Simulation summary

At the scalar-relativistic CCSD(T) level, an isolated Al⁰–Sr⁰ atom pair (lowest-lying state found, central collision (b = 0), energy in the centre-of-mass frame) (remark: not checked against measurements) shows a minimum approach distance at an energy of 1000 eV of 0.505 angstrom and a minimum approach distance at an energy of 3000 eV of 0.3295 angstrom.
According to CCSD(T)//PBE0-D3(BJ), the gas-phase reaction GaMe2F → GaMeF + Me (remark: not checked against measurements) has a reaction enthalpy for bond cleavage at 298 K of 318.5 kJ/mol.
At the PBEsol + dilute-defect thermodynamics level, silicon on the hafnium site in hafnium disilicide (HfSi2) in Cmcm, orthorhombic (remark: not checked against measurements) shows an effective defect formation energy E_f,eff from the local Arrhenius slope of concentration at 300 °C, stoichiometric compound of 1.68 eV, an Arrhenius formation energy at 300 °C in Hf-rich material (0.2 at.% excess Hf) of 4.16 eV and an Arrhenius formation energy at 300 °C in Si-rich material (0.2 at.% excess Si) of 0.44 eV.
According to DD-PBE0, the F dopant at the O site of amorphous Ga-Zn-O with cation ratio Ga:Zn = 5:1 (at the oxygen site whose three bonds to gallium measured 1.83, 1.86 and 1.93 Å before defect formation) (remark: a learned potential made the glass; not checked against measurements; one site in one model; the ion has left its site, so it's more like an interstitial near a neutral vacancy) has a (1+/1−) thermodynamic transition level below the conduction band edge of 0.37 eV.
According to DD-PBE0 on HSE06 geometries, a complex of a substitutional aluminum impurity at the silicon site and a nitrogen monovacancy in disilicon dinitride oxide (Si2N2O) in Cmc21, orthorhombic (charge +1, spin 1/2, about C1 symmetry, nucleus: Si with 1 O at 1.62 Å and 3 N at 1.71 to 1.75 Å, 2.89 Å from the atom with the most spin) (remark: this charge is never the stable one; not fully relaxed; the isotropic part lacks core polarization) has an isotropic HFCC of ²⁹Si of -13.0 MHz and a ²⁹Si anisotropic hyperfine parameter b (with A∥ = a + 2b) of -1.30 MHz.
According to r2SCAN ΔSCF on r2SCAN+rVV10 geometries, an O atom (in C3H6O2; bonded to H and C; donating an H bond to O) of reacted EtCOOH (turned into C4H9O2 (with CH3 from the slab, on Si)) on amorphous SiO2 with 4.1 Si-CH3 per nm² (coverage 0.69 per nm²) (remark: its lab check passed, but had no case like this; one small patch, and a learned potential made the glass; other products may be lower) has an E_B(O 1s) (adsorbate-free surface E_vac = 0, calibrated to one experimental line) of 537.90 eV, an O 1s CLS relative to the substrate component of 0.56 eV, an initial-state part of BE(O 1s) − BE(substrate O 1s) of -0.04 eV and a core-hole screening contribution to the O 1s BE shift relative to the substrate signal of 0.60 eV.
According to r2SCAN+rVV10//rev-vdW-DF2, N2 adsorbed on Si-terminated Mo5Si3(110) (remark: the same calculation in rev-vdW-DF2 missed its lab check on binding energies) has an adsorption free energy in the harmonic approximation at 200 °C and 10 Pa of 0.61 eV, an adsorption free energy in the harmonic approximation at 300 °C and 10 Pa of 0.84 eV and an adsorption free energy in the harmonic approximation at 400 °C and 10 Pa of 1.06 eV.
At the r2SCAN+SOC level, Lu3Ir in Pnma, orthorhombic (r2SCAN-optimized geometry with lattice parameters c < a < b) shows a ballistic conductance per unit area across the (111) plane of 0.189 ×10¹⁵ S/m².
At the optB88-vdW//rev-vdW-DF2 level, the F-transfer step from adsorbed SiF3 to the Mo(321) surface, SiF3* → SiF2* + F* (remark: the same calculation in rev-vdW-DF2 missed its lab check) shows an E_a from the adsorbed reactant of 0.23 eV.
According to HSE06 ΔSCF on r2SCAN geometries, a complex of a substitutional gallium impurity at the zinc site and a zinc monovacancy in zinc(II) oxide (ZnO) (charge -1, atom: Ga with 4 O at 1.81 to 1.89 Å, part of the defect) (remark: such values missed their lab check, which had only other elements) has a Ga 2p binding energy minus that of gallium substituting for zinc in charge state +1 of -1.02 eV.
According to rev-vdW-DF2, the reaction Ta(N(CH3)2)3N* → Ta(N(CH3)2)2N* + N(CH3)2* on N-terminated ε-TaN(10-11) (remark: this method missed its lab check) has an E_a from the adsorbed reactant of 0.27 eV.
According to BEEF-vdW on rev-vdW-DF2 geometries, an ordered monolayer of the phosphonic acid C12H24F3O3P (R-PO(OH)2 → RPO3H* + ½ H2, R = 12,12,12-trifluorododecyl) on adsorbate-free Ru(0001) surface (grafting density 3.97 molecules/nm², 1 per simulation cell) (remark: this kind of calculation missed its lab check; such changes were mostly too negative) has a coating-induced work function change of -1.29 eV.
According to PBE0-D3(BJ)//ωB97X-D3(BJ), the gas-phase dissociation CuCp(NH3) → CuCp + NH3 (remark: not checked against measurements) has a bond dissociation energy at 0 K of 1.47 eV.
According to LAK on r2SCAN geometries, an O atom (bonded to 1 Ga and 2 Zn; 3.88 Å from the defect) at an O vacancy holding two H (charge 0; as two H on metals; the missing O was bonded to 2 In and 1 Zn; nearest metals In at 2.0 Å, In at 2.4 Å, Zn at 3.2 Å, Ga at 3.3 Å and Ga at 3.6 Å) in amorphous InGaZnO4 (a-InGaZnO4) (remark: such values missed their lab check; a learned potential made the glass) has a C_Q (e²qQ/h) of ¹⁷O of 4.26 MHz.
At the RPBE//rev-vdW-DF2 level, SiH2Cl2* → SiHCl2* + H* on the Si-terminated Mo3Si(110) surface (remark: the top lies below the separated reactants or products) shows an E_a from the adsorbed reactant of 0.14 eV and a transition-state energy referenced to the vapour-phase reactant of -0.62 eV.
According to r2SCAN-D4//ωB97X-D3(BJ), the gas-phase dissociative electron attachment e⁻ + Mo(C4H6)(CO)2 → Mo(CO)2⁻ + 1,3-C4H6 (ligand: butadiene) (remark: not checked against measurements) has an E_th (thermochemical, 0 K) of 1.62 eV.
According to LAK on r2SCAN geometries, B-doped Ge (Fd-3m, 8.1×10²⁰ cm⁻³, 1.85 at.% substitutional B) (non-SOC calculation, ordered array of neutral impurities, host at its undoped r2SCAN lattice constants, conduction band edge defined at L) (remark: not checked against measurements) has a shift of the valence band maximum on doping, referenced to the host atomic cores of 0.064 eV, an unfolded weight at the valence band edge E_v of 99 %, a B character at the top of the valence band of 1.4 %, a shift of the conduction band minimum on doping, referenced to the host atomic cores of 0.026 eV, a retained spectral weight at the conduction band minimum (CBM) of 99 % and a fraction of the conduction band edge state on boron of 1.6 %.
According to r2SCAN on r2SCAN+rVV10 geometries, intact adsorbed Ti(OMe)4 on amorphous Al2O3 with a surface OH density of 7.2 nm⁻² (adsorbate coverage of 0.90 per nm²) (remark: one small patch, and a learned potential made the glass; the surface is metastable, as it has a lower form) has a ΔE_vac relative to the adsorbate-free surface of -0.60 eV.
At the r2SCAN ΔSCF level, a substitutional arsenic impurity at the silicon site in 4H-silicon carbide in P63mc, hexagonal (4H polytype, charge +1, on the Si site with 4 C at 1.88 to 1.89 Å, atom: C with 3 Si at 1.90 to 1.91 Å and 1 As at 1.92 Å, 1.9 Å from the defect) (remark: such values missed their lab check) shows a C 1s core-level shift relative to the same site in the perfect crystal of 1.10 eV, a C 1s core-level binding energy shift relative to the average over C sites in the perfect crystal of 1.08 eV, a C 1s initial-state CLS vs. the equivalent site in defect-free bulk of 1.24 eV and a core-hole screening component of the carbon 1s XPS chemical shift vs. the same crystallographic site in the defect-free crystal of -0.14 eV.
According to PBEsol, α-PbO2-structured TiO2 with 2 Hf replacing Ti for every 8 formula units (one quasi-random structure, cell and atomic positions fully optimized) (remark: the same calculation in r2SCAN+rVV10 missed its lab check; these methods wrongly put other TiO2 phases below rutile; the α-PbO2-type cell's phonons weren't tested) has an E_rel (rutile reference) of -46.2 meV per formula unit.
At the r2SCAN+rVV10 level, SiH3 adsorbed on Si(100)-(2×1), with one Cl on each dimer atom (coverage 0.85 per nm², intact) (remark: a self-trapped state could be lower; the gap nearly closes, so it's sensitive to the cell and method; at best metastable, as a reacted form is lower in r2SCAN+rVV10) shows a Q_Bader(adsorbate), net of 0.77 e, a change in vacuum level on adsorption of -0.80 eV and an absolute Hirshfeld spin moment of the adsorbate of 0.00 Bohr magnetons.
At the TASK on r2SCAN+rVV10 geometries level, a shorted FeCAP made of (001)-oriented Pca21 Hf0.5Zr0.5O2 and Hf(0001) electrodes (thickness: 8 cation planes, alloy: ordered, electrodes: hcp Hf strained to the film, model: abrupt single-domain, P reference: cubic fluorite) (remark: not checked against measurements; the electrode is strained by up to 5.1%) shows an out-of-plane electric field in the film (negative when opposite to the polarization) of 2.2 MV/cm.
According to rev-vdW-DF2, CO2 dissociation to CO + O on Ir(111) with 5.8 preadsorbed CO per nm² (in-plane cell area 1.03 nm²) (remark: this method missed its lab check on clean surfaces' barriers) has an E_a from the adsorbed reactant of 0.74 eV, a reverse barrier height, E_b,rev, from products at infinite separation on the surface of 1.22 eV, a transition-state energy referenced to the vapour-phase reactant of 0.52 eV and a change in transition-state energy from the clean surface, with both energies relative to the gas of 0.21 eV.
According to ωB97X-D3(BJ), gaseous GeCl3(Me-amd)⁻ (doublet, anion of: trichloro(N,N'-dimethylacetamidinato)germane) has a shortest Ge–Cl bond length (central atom to ligand) of 2.301 angstrom, a max. central atom-ligand distance d(Ge-Cl) of 2.392 angstrom, a shortest Ge–N bond length (central atom to ligand) of 1.929 angstrom, a max. central atom-ligand distance d(Ge-N) of 2.304 angstrom, a smallest angle between two Ge–Cl bonds at the same Ge atom of 97 deg and a maximum Cl-Ge-Cl angle of 161 deg.
At the r2SCAN level, RuTi in Pm-3m, cubic shows a cell length a of 3.066 angstrom. Measurements on RuTi (Pm-3m) find a = 3.06 Å.
According to LDA, wurtzite AlN with In on 33.3% of the cation sites ((0001) film at -1% biaxial strain, one quasi-random Al32In16N48 cell, single domain) (remark: not checked against measurements) has an elastic stiffness C11 of 336 GPa, an elastic stiffness C12 of 144 GPa, an elastic stiffness C13 of 111 GPa, an elastic stiffness C33 of 355 GPa and an elastic stiffness C44 of 82 GPa.
According to HSE06, Si on Ga's site near the interface of amorphous Al2O3 on amorphous InGa3Zn2O8 (2.0 Å into the amorphous InGa3Zn2O8 from interface 1) (remark: one site in one model; shallow levels aren't counted) has a thermodynamically stable charge state for all Fermi levels in the gap of amorphous InGa3Zn2O8 of 1 e.
According to B3LYP-D4/C-PCM, the aqueous cleavage of the Si-Si bond of Si(SiH3)(OH)2-SiH3 (a cluster model of silicon) by water (helped by ethylenediamine) (3 further explicit waters, etchant at 1 mol/L, associative path) (remark: this method missed its lab check) has a ΔG(lower → upper point) at T = 25 °C using the barrier-determining pair from ωB97M-V of 52.1 kJ/mol.
According to PBEsol, polar orthorhombic (Pca21) HfO2 with Al on 6.25% of the cation sites and compensating vacancies on 1.56% of the O sites (clamped to the polar phase's (111) plane at 0% biaxial strain, in its own lowest orientation, one quasi-random Hf30Al2O63 cell) (remark: not checked against measurements) has a shortest edge length of the pseudo-cubic unit cell of 4.998 angstrom, a middle pseudocubic lattice parameter of 5.021 angstrom and a longest pseudocubic axis of 5.222 angstrom.
According to PBEsol, P42/nmc tetragonal Hf0.5Zr0.5O2, Y on 12.5% of cation sites, compensating O vacancies on 3.12% of O sites (Hf14Zr14Y4O62 SQS supercell, one configuration, matched to the polar phase's (001) plane at 0% biaxial strain, own lowest-energy orientation) (remark: not checked against measurements; the tetragonal cell is distorted, and is tetragonal only on average) has a shortest edge length of the pseudo-cubic unit cell of 5.073 angstrom, a middle pseudocubic lattice parameter of 5.104 angstrom and a longest pseudocubic axis of 5.245 angstrom.
According to ωB97M-V/SMD//B3LYP-D4, the first intermediate in the aqueous cleavage of the Ge-O bond of GeH(GeH3)2-OH (a cluster model of germanium) by HF2⁻ (3 further explicit waters, etchant at 1 mol/L, associative path; at this point: adduct) has a Ge–O(leaving group) Wiberg bond index of 0.48, an intrinsic atomic orbital partial charge on the central germanium atom of 0.58 e, a leaving-oxygen IAO charge of -0.81 e and a Wiberg bond index (WBI) for the new Ge-F bond of 0.24.
According to PBEsol, perovskite (SrTiO3)_4 containing 3 substitutional Ba at Sr positions (lowest arrangement found, (110) film clamped to the lattice of SrRuO3, space group Pmm2, pseudocubic axes a ≤ b, single domain at 0 K and fixed strain) (remark: the same calculation in r2SCAN+rVV10 missed its lab check; for one orientation of the dopants; the cell is polar, so this may be a frozen ferroelectric's response; omits the quantum motion that keeps real SrTiO3 non-polar) has an effective dielectric constant perpendicular to the film plane over a ±1 MV/cm field range of 53.3, an out-of-plane ΔP at 1 MV/cm (stiffer polarity) of 3.94 μC/cm² and a stored energy density at an out-of-plane field of 1 MV/cm in the stiffer direction of 1.87 J/cm³.